DFT results

LaNa2O4Y (#12), ε_[100] = -2%, uniaxial by LDA (VWN) → orientationally averaged effective hole mass (harmonic average) 1.445 m0
Hf3O8Si (#10), pressurized to 3 GPa by PBE0@PBE → calculated band gap 5.60 eV
ordered Mg0.625Cd0.375S (#16), [100] axis strained by +1%, remaining dimensions unchanged by HSE06@PBE → calculated band gap 3.36 eV
cubic lanthanum aluminum oxide (#221) by PET-MAD-S 1.6 (machine-learned potential) → structural energy difference relative to the R-3c form 0.65 meV per atom
Sr3CoNiO6 (R-3c) by PBE+U → magnetic moment 0.27 μB/atom
N3NbV2 (#187), lattice parameters set to Ta2NbN3 values by LDA → calculated band gap 0.00 eV
27R-carborundum (#160), ε_[11-20] = +0.8%, uniaxial by GGA-PBEsol → cell volume per atom 10.4 A^3/atom; vs experiment: unstrained SiC (27-layer polytype, R3m): volume = 10.34 Å³/atom (diffraction)
NaCl-type tin(II) selenide by LDA → polycrystalline shear modulus in the Voigt-Reuss-Hill approximation 32.00 GPa, VRH Young's modulus 81.48 GPa, elastic stiffness c11 153.5 GPa, elastic stiffness c12 13.09 GPa, elastic stiffness c44 17.72 GPa, νH 0.273; vs experiment: SnSe (α, Pnma): shear modulus = 16 GPa, Young's modulus = 39 GPa, Poisson's ratio = 0.22
Al4CuRu (#65), +1% (100) biaxial strain by GGA-PBE → N(E) within ~0.2 eV of EF 0.307 states/eV per atom
Cu3Ir (#65), pressurized to 8 GPa by GGA-PBEsol → N(E) within ~0.2 eV of EF 0.531 states/eV per atom, ⟨vF⟩ 5.229 10⁵ m/s
ordered Sn0.25Si0.75O2 (#71), +1.5% (010) biaxial strain by GGA-PBEsol (remark: without LO-TO splitting) → highest Γ-point phonon frequency 876 1/cm
HgGeAsBi (R3m) by LDA → cell volume per atom 29.2 A^3/atom
Ca3NP (#221) by MACE-MPA-0 (machine-learned potential) → lowest optical phonon frequency at Γ (imaginary shown as negative) 106.0 1/cm
DyPtBi (F-43m) by GGA-PBE (remark: not the ground state) → volumetric mass density 12.08 g/cm^3, nearest-neighbor distance averaged over all atoms 2.936 angstrom, length of lattice vector a 6.779 angstrom, mean distance between the dysprosium site and the 4 closest atoms 2.936 angstrom; vs experiment: a = 6.644 Å (single crystal)
Ti3In (P63/mmc), on the lattice of Ti3Al by GGA-PBEsol (remark: doubtful) → N(E) within ~0.2 eV of EF 0.767 states/eV per atom
Al4AsP2Sb (#25), ε_[010] = -1%, uniaxial by GFN1-xTB (tight binding) → cell volume per atom 22.1 A^3/atom